Compound  Space group  Case  Method  Remark  Result  measured
orthorhombic MoSiO4  No. 65  -  DFT-PBEsol  -  shear modulus (Hill average) 162.9 GPa; Young's modulus (Hill average) 412.7 GPa; Poisson's ratio (Hill average) 0.266  -
monoclinic GeSi5N8  No. 6  -  DFT-HSE06  -  calculated widest gap near the Fermi level 5.500 eV; calculated gap between filled and empty levels 5.500 eV  -
trigonal Sc2GaInN4  No. 156  Sn-for-Ga substitution, on 1 of 4 sublattice sites  SCAN  doubtful: it includes the strain energy of another functional's geometry  substitution energy 1.8 eV  -
Hf2SSe2Te  P3m1  neutral S-on-Se antisite (site 1 of 2), 24-atom cell  r2SCAN+D3(BJ)  -  mean outward shift of the defect site's first shell of neighbours -0.023 Å; largest shift of a host atom 0.023 Å  -
In4AsP2Sb  P-42m  -  DFT (LDA)  -  bulk modulus 60 GPa  -
LiNbO3  -  (10-11) film, about 9 Å thick, with Se for the outermost O  DFT-PBE  -  electron affinity 4.5 eV  -
zinc-blende BP  F-43m  (110) surface, 11.2 Å film  HSE06@PBE  -  electron affinity 5.0 eV  -
D03-ordered triiron aluminide  -  In-for-Al substitution, on 1 of 8 sublattice sites  DFT-PBEsol  -  net spin moment of the cell 46.83 μB; largest spin moment on one atom 2.370 μB  -
trigonal Al2InP2As  No. 156  neutral As vacancy, 24 atoms per supercell  DFT-PBEsol  doubtful: the moment doesn't fit the electron count, so bands are partly filled on this k-mesh  calculated gap between filled and empty levels 0.000 eV  -
trigonal Au2K10AsP3  No. 156  -  DFT-PBEsol  -  energy of formation -0.4 eV per atom  -
orthorhombic lead zirconate titanate 50/50 (Pb2ZrTiO6)  No. 25  Bi-for-Pb substitution, with 25% bismuth  DFT-PBEsol  -  net spin moment of the cell 0.954 μB; largest spin moment on one atom 0.379 μB  -
rhombohedral SnGe  No. 166  neutral antisite Sn on the Ge sublattice, 28 atoms per supercell  revPBE  -  density of states within about 0.4 eV of the Fermi level 0.060 states/eV per atom  -
(110) fcc cobalt metal surface  -  t_film = 7.5 Å  DFT (LDA)  -  surface energy 3.2 J/m²  Co (Fm-3m): mean surface energy 2.282 J/m² (high temperature, near melting point)
(10-10) hexagonal gallium monophosphide surface  -  t_film = 13.4 Å  PBE+D3(BJ)  -  surface energy 0.9 J/m²  GaP (zinc-blende, F-43m): surface energy 1.9 J/m² ((110) face)
half-Heusler PtScSb  -  Ca-for-Sc substitution, on 1 of 16 sublattice sites  DFT-PBE  doubtful: it includes the strain energy of another functional's geometry  substitution energy 0.6 eV  -
altaite (lead monotelluride)  -  (001) surface plane, t_film = 9.6 Å  vdW-DF-cx  -  electron affinity 3.8 eV  PbTe (Fm-3m): electron affinity 4.6 eV (photoemission)